Simulation summary

double perovskite BaYCo2O5 in Pmma; r²SCAN; heat of formation: -2.36 eV per atom; vs measured: BaYCo2O5 (P4/mmm): formation enthalpy = -2044 kJ/mol, or -2.354 eV per atom (with 5.018 oxygen atoms per formula unit, at 298 K, by solution calorimetry)
Gd0.125Ca0.875TiO3 in Pnma, random solid solution; r2SCAN+U; heat of formation: -3.47 eV per atom
YTe3 in Cmcm; r2SCAN+rVV10; heat of formation: -1.08 eV per atom
shandite-type Co3InSnS2; r²SCAN; heat of formation: -0.33 eV per atom